Crystal & Symmetry & Case & Theory & Remark & Result & experiment \\
\hline
MoCoRh5Ga & Pmmm & - & r2SCAN meta-GGA & - & lowest optical phonon frequency at Γ (imaginary shown as negative) 118.1 1/cm & - \\
ordered W$_{0.5}$Mo$_{0.5}$Pt$_{2}$ & P4/mmm & - & EAM (force field) & without LO-TO splitting & highest-frequency Γ mode without LO–TO splitting 181 1/cm & - \\
Co$_{2}$PdAl$_{3}$ & P4/mmm & - & AM05 & - & c$_{33}$ 238.7 GPa; c$_{44}$ 123.6 GPa; Poisson's ratio ν$_{H}$ in the Hill approximation 0.273; longitudinal sound speed in the polycrystalline material 6.761 km/s; shear sound speed (polycrystalline) 3.778 km/s; Θ$_{D}$ (elastic) 544.0 K & - \\
CaGa$_{2}$Bi$_{2}$O$_{7}$ & R32 & - & HSE06 hybrid DFT & - & calculated band gap 4.43 eV & - \\
Mg₂Cd₄TeSSe₄ & #12 & (001) biaxial strain, ε_∥ = -2.25%, ε_⊥ = 0 & LC-ωPBE & doubtful & calculated band gap 4.76 eV & - \\
CaLaIrCu & Amm2 & - & r²SCAN+SOC & - & electronic DOS in a window of about ±0.2 eV centered on the Fermi energy 0.552 states/eV per atom; average Fermi velocity 3.918 10⁵ m/s & - \\
EuAgTeF & P4/nmm & - & SevenNet-0 (machine-learned potential) & - & Hill shear modulus 17.27 GPa; polycrystalline Young's modulus (Hill) 46.76 GPa; c$_{11}$ 80.14 GPa; c$_{12}$ 38.00 GPa; c$_{13}$ 44.43 GPa; c$_{33}$ 67.04 GPa & - \\
BaSrAsI & R3m & -0.8% biaxial strain in the (11-20) plane & HSE06 hybrid DFT & - & lowest optical phonon frequency at Γ (imaginary shown as negative) 52.73 1/cm & - \\
L12 TaCo$_{3}$ & - & biaxial ε$_{∥}$ = +0.8%, (111) plane & DFT (PBEsol) & - & mean atomic volume 11.7 Å³/atom & unstrained TaCo3 (Pm-3m): volume = 12.36 Å³/atom (diffraction) \\
MoRu$_{4}$Al$_{3}$ & P4/mmm & - & mTASK & - & electronic DOS in a window of about ±0.2 eV centered on the Fermi energy 0.300 states/eV per atom & - \\
CaCuO2 & P4/mmm & -1.5% uniaxial strain along [110] & DFT-LDA & - & electronic DOS in a window of about ±0.2 eV centered on the Fermi energy 0.169 states/eV per atom; average Fermi velocity 6.828 10⁵ m/s; E$_{strain}$ 2.769 meV per atom; uniaxial normal stress (compression negative) -5.172 GPa & - \\
ZnAl$_{2}$GeN$_{4}$ & Pm & using the ZnAl$_{2}$SnN$_{4}$ cell parameters & r2SCAN meta-GGA & without LO-TO splitting & highest-frequency Γ mode without LO–TO splitting 750 1/cm & - \\
SnHfSi2O8 & P2/m & - & DFT (PBEsol) & without LO-TO splitting & highest-frequency Γ mode without LO–TO splitting 890 1/cm & - \\
Mg$_{3}$Ga$_{2}$O$_{6}$ & R3m & biaxial ε$_{∥}$ = -1.6%, (0001) plane & GW (G0W0@HSE06) & - & calculated minimum direct band gap 5.447 eV & - \\
dehydroxylated pyrophyllite (Al2Si4O11) & P-1 & -0.75% uniaxial strain along [010] & rVV10 & - & calculated minimum direct band gap 3.906 eV & - \\
Ti$_{3}$SbGa$_{2}$N$_{2}$ & P3m1 & - & r²SCAN+SOC & - & formation energy from the elements -0.86 eV per atom & - \\